Calculations on scandium thiophosphate in P-1 with PET-OMAD-S+D3(BJ) (machine-learned potential) yield an average volume per atom of 20 Å3/atom.

Calculations on AgAu7Sn8Sb8 in P1 with PET-MAD-S 1.6 (machine-learned potential) yield an average volume per atom of 25 Å3/atom.

With GGA-PBEsol, we obtain for Mg4IrPtAl2 in P-6m2 an average volume per atom of 17 Å3/atom.

Calculations on PtGeTe in Pca21 with rev-vdW-DF2 yield an average volume per atom of 22 Å3/atom.

With mBEEF, we obtain for Ti2NbVPt12 in I4/mmm (remark: doubtful: the cell isn't fully relaxed) an average volume per atom of 15 Å3/atom.

Calculations on Nb8NiPt3 in C2/m with GGA-PBEsol yield an average volume per atom of 16 Å3/atom.

Calculations on K4Sr3CdBi4 in I-42m with PET-OMAD-S (machine-learned potential) yield an average volume per atom of 42 Å3/atom.

With GGA-PBEsol, we obtain for Nb4Ga2BC in P-31m an average volume per atom of 14 Å3/atom.

With r²SCAN, we obtain for magnesium boron nitride in P63/m an average volume per atom of 10 Å3/atom. Measurements on Mg3BN3 (P63/mmc) find a volume of 12.46 Å³/atom (diffraction).

With PET-OMAD-S (machine-learned potential), we obtain for Ta4MoRuC2N4 in Cm an average volume per atom of 11 Å3/atom.

With PET-OMAD-S (machine-learned potential), we obtain for Li2PbS2Se in Cmc21 an average volume per atom of 24 Å3/atom.

With MACE-MPA-0 (machine-learned potential), we obtain for MnPd4CuNi3 in Fmm2 an average volume per atom of 13 Å3/atom.

With r2SCAN+D3(BJ), we obtain for ReSTe in P-1 an average volume per atom of 22 Å3/atom. In experiments on ReSTe (F-43m), the volume is 21.19 Å³/atom (diffraction).

With PET-OMat-S (machine-learned potential), we obtain for LaTa2Fe3 in P4/mmm an average volume per atom of 16 Å3/atom.

Calculations on CsTl2NbSe4 in I-42m with r²SCAN yield an average volume per atom of 35 Å3/atom.

Calculations on Ta4NbSe4 in I4/m with GGA-PBEsol yield an average volume per atom of 18 Å3/atom.

Calculations on In3GaTeSeS2 in Pm with LDA yield an average volume per atom of 24 Å3/atom.

Calculations on Pb4Cd3Te3Se4 in Cm with GGA-PBEsol yield an average volume per atom of 28 Å3/atom.

With r²SCAN, we obtain for Zr2Sn in Pnma an average volume per atom of 22 Å3/atom.

With r2SCAN+D3(BJ), we obtain for SrLa4Pt4 in I4/m an average volume per atom of 30 Å3/atom.

With rev-vdW-DF2, we obtain for Ge2TeSe4S2 in Cm an average volume per atom of 24 Å3/atom.

With SevenNet-0 (machine-learned potential), we obtain for MnCoZn2 in Pmmm an average volume per atom of 13 Å3/atom.

Calculations on Sr2RuNiSi2 in P-4m2 with PET-OMat-S (machine-learned potential) yield an average volume per atom of 24 Å3/atom.

Calculations on Hf3Pt2NiAl3 in P-62m with GGA-PBEsol yield an average volume per atom of 17 Å3/atom.